Computed values

Formula & Space group & System & experiment & Method & Remark & Result \\
\hline
MgY2O4 & Cmcm & - & - & r2SCAN+D3(BJ) & - & cell volume per atom 13.0 Å³/atom \\
H1 Hg1 I1 & P1 & - & - & rVV10 & doubtful & orientationally averaged effective hole mass (harmonic average) 1.621 m_e \\
gallium arsenide (GaAs) & - & +2.25% shear strain between [001] and [110] & - & PET-OMAD-S (machine-learned potential) & - & energy relative to the unstrained structure 1.796 meV/atom; shear stress 1.125 GPa \\
Ba1 Ir1 Ni1 O6 Sr1 & F-43m & - & - & DFT (r2SCAN) & - & cell volume per atom 12.5 Å³/atom \\
Br6 Cu2 Mo1 & R-3 & -2.4% biaxial strain in the (0001) plane & - & HSE06+D3(BJ) & - & maximum site-projected spin moment 1.664 Bohr magnetons; energy relative to the unstrained structure 7.596 meV/atom; average in-plane normal stress (+ tensile, − compressive) -2.216 GPa \\
Ag2 Al1 B1 S4 & I-4 & - & - & evGW0@PBEsol & - & computed minimum direct energy gap 3.269 eV \\
Cs2 Mg2 Sn1 Te4 & C2/m & - & - & PET-OMAD-S (machine-learned potential) & - & bulk modulus K 20 GPa \\
Au6 Sb3 Se1 Te2 & Cm & - & - & DFT-PBEsol & - & cell volume per atom 22.6 Å³/atom \\
Cu1 Mo1 Ni2 & Pmm2 & - & - & hybrid DFT (HSE06) & doubtful: it includes the strain energy of another functional's geometry & E_form 0.25 eV per atom \\
AgIn & I41/amd & - & - & r2SCAN-L & - & cell volume per atom 21.0 Å³/atom \\
Cu2 Hf1 Rb2 S4 & C222 & - & - & TPSS & - & computed E_gap 2.25 eV \\
Ag1 Cu3 Ta6 & Amm2 & - & - & DFT-PBEsol & - & computed E_gap 0.00 eV \\
SrO2 & Cmcm & -3% uniaxial strain along [100], other dimensions held & - & GAM & - & εs 7.0 \\
C5 Si2 Sn1 & Amm2 & - & - & DFT-PBEsol & - & cell volume per atom 12.7 Å³/atom \\
ordered Hf1.5Zr0.5VN3 & P-6m2 & - & - & DFT-PBEsol & - & bulk modulus K 283 GPa \\
Ta3Cu2 & I4/mmm & - & - & hybrid DFT (HSE06) & - & cell volume per atom 15.7 Å³/atom \\
P3 S2 Te1 Y6 & C2/m & +2.25% shear strain between [100] and [010] & - & DFT (r2SCAN) & - & avg. NN distance rNN 2.770 Å; min. P–1NN distance 2.705 Å; maximum first-shell bond length around phosphorus 2.846 Å \\
In3 S6 Sc2 Y1 & C2/m & - & - & DFT (LDA) & doubtful: it includes the strain energy of another functional's geometry & E_form -1.43 eV per atom \\
Ca1 O6 Sn1 W1 & P312 & - & - & r2SCAN+D3(BJ)-ATM & without LO-TO splitting & highest Γ-point phonon frequency 785 cm⁻¹ \\
Pt1 S2 Sn1 Te2 & P2/m & -1.2% uniaxial strain along [100] & - & HSE06+D3(BJ) & doubtful: the gap is so narrow that the bands may be crossed or inverted & computed minimum direct energy gap 0.270 eV \\
Ni1 Sc1 & Pm-3m & - & volume = 15.94 Å³/atom (diffraction) & BEEF-vdW & - & cell volume per atom 16.0 Å³/atom \\
Fe1 Ga1 Mn1 Pd1 & F-43m & - & - & BLYP & - & magnetization M 1.05 Bohr magnetons per atom \\
Cd2Zn3S2Te3 & R3m & - & - & PET-MAD-S 1.6 (machine-learned potential) & without LO-TO splitting & highest Γ-point phonon frequency 311 cm⁻¹ \\
Cd1 Ir3 Sr6 Zn2 & Cm & - & - & DFT (r2SCAN) & - & bulk modulus K 26 GPa \\
BiSbSTeSe & Cm & - & - & r2SCAN+rVV10 & - & E_form -0.29 eV per atom \\
ordered Cs0.5Rb0.5In0.5Ga0.5O2 & I-4 & - & - & DFT (r2SCAN) & - & E_form -1.83 eV per atom \\
AgScS2 & I-42d & - & - & TASK & - & CBM effective mass 1.12 m_e \\
SnSi6C7 & I-4m2 & - & - & rev-vdW-DF2 & doubtful: it includes the strain energy of another functional's geometry & E_form -0.08 eV per atom \\
Ag1 Pt1 & R-3m & on the lattice of PtPd & - & EAM (force field) & without LO-TO splitting & highest Γ-point phonon frequency 211 cm⁻¹ \\
ordered Pt5Si0.5Ge0.5 & P-1 & - & - & MACE-MPA-0 (machine-learned potential) & - & cell volume per atom 15.5 Å³/atom \\
AuAgF6 & P312 & - & - & SevenNet-0 (machine-learned potential) & - & G_VRH 7.36 GPa; Hill-averaged Young's modulus 20.30 GPa; elastic constant C11 32.33 GPa; elastic constant C12 20.98 GPa; elastic constant C13 26.59 GPa; elastic constant C33 53.22 GPa \\
IF3 & Cmc21 & at 2 GPa & - & rVV10 & - & cell volume per atom 15.9 Å³/atom \\